[r2SCAN+rVV10] LaLiTe₄Tl [No. 129]: ΔH_f = -1.03 eV per atom
[r2SCAN] F₃₆MoY₁₁ [No. 1]: mean atomic volume = 11.5 Å³ per atom
[r2SCAN] Mg7In4 [C2/m]: ΔH_f = -0.12 eV per atom
[r2SCAN] CdGa4Bi4S [R3m]: calculated density = 6.80 g cm⁻³, ΔE vs. competing phases = 19 meV/atom, cohesive energy (E_coh) = 2.61 eV per atom, density of states at the Fermi level = 0.02 per eV per atom
[r2SCAN] Ba7B4S13 [C2/c]: magnetic moment per atom = 0.00 μ_B/atom
[r2SCAN] CaPtZn (100) [No. 62]: work function φ = 2.54 eV
[r2SCAN] Ir3Al [Imm2]: mean atomic volume = 14.0 Å³ per atom
[RPBE] Pt3Si [C2/m], (110) surface: RPBE adsorption energy of H = -0.42 eV, adsorption energy of OH calculated with the RPBE functional = -0.08 eV, ΔE_H* − ΔE_OH* from RPBE = -0.33 eV
[r2SCAN] CGe₆Nb₁₀ (0001) [No. 162]: γ_surf = 1.77 J/m^2
[r2SCAN] WC-type SeZr (10-10): r²SCAN ΔE_ads(H) = -1.45 eV
[r2SCAN+rVV10] Ga4Al2O9 [P-3c1]: ΔH_f = -2.54 eV per atom
[r2SCAN, against HSE06's band edges] wurtzite AlN [No. 186], beryllium replacing aluminum: acceptor ionization energy ΔE_A from the valence band edge = 1.28 eV, depth ΔE of the deepest defect level from the closer of E_c and E_v = 1.28 eV, defect emission peak energy = 3.18 eV, classical barrier for nonradiative carrier capture = 2.24 eV
[r2SCAN] B₂Rh₂Sr [No. 70]: mean atomic volume = 15.1 Å³ per atom; vs measured: volume = 15.02 Å³/atom (diffraction)
[r2SCAN+rVV10] B₄SmTa [No. 191]: mean atomic volume = 10.6 Å³ per atom
[r2SCAN] Mn₄NdSi₂ (010) [No. 65]: work function φ = 2.36 eV
[r2SCAN+rVV10] Mg₂S₂SeZn [No. 36]: ΔH_f = -1.35 eV per atom
[r2SCANh] HgMgS₄Zn₂ [No. 121]: magnetic moment per atom = 0.00 μ_B/atom
[DD-r2SCANH with spin-orbit coupling] B4 MgSe: calculated band gap = 4.54 eV; vs measured: MgSe (zincblende, F-43m): band gap = 4.0 eV
[r2SCAN+rVV10] AsInTe₃ [No. 36]: calculated density = 6.27 g cm⁻³, ΔE vs. competing phases = 23 meV/atom, cohesive energy (E_coh) = 2.84 eV per atom
[r2SCAN] NaV3O8 [P21/m]: ΔH_f = -2.50 eV per atom
[r2SCAN] Al₂CNb₃ [No. 213]: G-modulus = 124 GPa, Young's modulus = 308 GPa
[r2SCAN+rVV10] La2SnSe5 [Pbam]: G-modulus = 33 GPa, Young's modulus = 86 GPa
[r2SCAN+rVV10] inverse trirutile Mn₂O₆Te [No. 136]: G-modulus = 76 GPa, Young's modulus = 201 GPa
[RPBE] MnP₂W (10-14) [No. 194]: RPBE adsorption energy of H = -0.58 eV, RPBE adsorption energy of Cl = -1.24 eV, RPBE adsorption energy of H relative to that of Cl = 0.66 eV
[r2SCAN+rVV10] BaPb₁₅Se₁₆ [No. 229]: mean atomic volume = 29.4 Å³ per atom
[r2SCAN+rVV10] SnGe7 [P-43m]: elongation ratio of the Wulff shape = 1, flatness of the equilibrium crystal shape = 1, weighted surface energy of the Wulff shape = 1.12 J/m^2, E_f of a 5 nm nanoparticle = 0.241 eV per atom, sphericity of the equilibrium crystal shape = 0.98, A({100})/A_total from the Wulff construction = 5 %
[the study of doping limits (r2SCAN+rVV10, against HSE06's band edges)] GeTe₄Y₂ [No. 227]: E_CBM − E_pin for n-type doping = 0.89 eV, p-type doping limit above the VBM = -0.39 eV
[HSE06] CdO₄S [No. 63]: magnetic moment per atom = 0.00 μ_B/atom
[r2SCAN] CoRu₉Tc₃ (10-3) [No. 6]: γ_surf = 2.64 J/m^2
[r2SCAN] CHgTh₂ [No. 160]: mean atomic volume = 24.3 Å³ per atom
[r2SCAN] scheelite-type O₄PbW: calculated density = 8.36 g cm⁻³, ΔE vs. competing phases = -66 meV/atom, cohesive energy (E_coh) = 5.78 eV per atom; vs measured: density = 8.46 g/cm³ (given as specific gravity)
[r2SCAN] O₄SnV [No. 109]: mean atomic volume = 10.9 Å³ per atom